Simulation summary

DFT (r2SCAN) gives In2Al2N3As in Pmm2 a V/N of 15.3 Å3/atom.

DFT-PBEsol predicts that Ge6Se2Te3S in C2 has a V/N of 23.8 Å3/atom.

DFT (LDA) predicts that Cd3GeI8 in R-3m, No. 166 (biaxial ε∥ = +1%, (0001) plane) has a V/N of 34.1 Å3/atom.

DFT (r2SCAN) gives CdHg2Zn3Te6 in Pmm2, No. 25 a V/N of 31.8 Å3/atom.

PET-OMAD-S (machine-learned potential) gives Co2HfSi2 in I4/mmm (at 6 GPa) a V/N of 12.6 Å3/atom.

r2SCAN+rVV10 predicts that Ge3S2Se4 in P-3m1, No. 164 has a V/N of 21.9 Å3/atom.

MACE-MPA-0 (machine-learned potential) predicts that Mo2Rh3Ag3 in Amm2, No. 38 has a V/N of 15.9 Å3/atom.

DFT (LDA) predicts that MgCd5S2Te4 in P3m1, No. 156 (at 1.5 GPa) has a V/N of 28.5 Å3/atom.

hybrid DFT (HSE06) gives Zr2GaC in C2/m, No. 12 a V/N of 16.8 Å3/atom.

HISS gives Ca2CuBi in Immm, No. 71 a V/N of 27.3 Å3/atom.

DFT-PBEsol predicts that Al3Zr in P4/mmm has a V/N of 17.7 Å3/atom. Experiment gives Al3Zr (I4/mmm) a volume of 17.28 Å³/atom (diffraction).

DFT (LDA) predicts that CaSn2 in P-3m1 (+1.5% uniaxial strain along [11-20]) has a V/N of 28.5 Å3/atom.

PET-OMat-S (machine-learned potential) predicts that LiBaInSb2 in I-4m2 has a V/N of 30.8 Å3/atom.

DFT-PBEsol predicts that CsRbK2Cl4 in P2/m, No. 10 has a V/N of 34.1 Å3/atom.

hybrid DFT (HSE06) predicts that K2PdBr4 in I4/mmm, No. 139 has a V/N of 35.5 Å3/atom. Measurements on K2PdBr4 (P4/mmm) find a volume of 33.79 Å³/atom (diffraction).

r2SCAN+SOC gives BaAuSi3 in I4mm, No. 107 a V/N of 20.6 Å3/atom.

PET-OMat-S (machine-learned potential) predicts that NbO in Pm-3m (-0.5% uniaxial strain along [111]) has a V/N of 12.9 Å3/atom. Experiment gives unstrained NbO (Pm-3m) a volume of 12.44 Å³/atom (diffraction).

PET-MAD-S 1.6 (machine-learned potential) gives LiAgIn2S4 in I-4, No. 82 a V/N of 23.7 Å3/atom.

PET-OMat-S (machine-learned potential) gives BaSr3C8 in C2, No. 5 a V/N of 20.6 Å3/atom.

hybrid DFT (HSE06) gives gamma-CsPbI3 in Pnma, No. 62 (uniaxially strained by -2.4% along [100]) a V/N of 47.1 Å3/atom. As measured, unstrained CsPbI3 (Pnma) has a volume of 44.51 Å³/atom (295 K, diffraction).

rev-vdW-DF2 predicts that Mg3BN3 in P63/mmc, No. 194 (biaxial ε∥ = +0.75%, (0001) plane) has a V/N of 12.9 Å3/atom. Measurements on unstrained Mg3BN3 (P63/mmc) find a volume of 12.46 Å³/atom (diffraction).

optB86b-vdW gives NiCu2In in P4/mmm, No. 123 a V/N of 13.5 Å3/atom.

HISS gives AgCuCdSnSeS3 in P1, No. 1 (biaxial ε∥ = -3%, (010) plane) a V/N of 23.0 Å3/atom.

WC predicts that AuAl in P4/nmm, No. 129 has a V/N of 16.7 Å3/atom.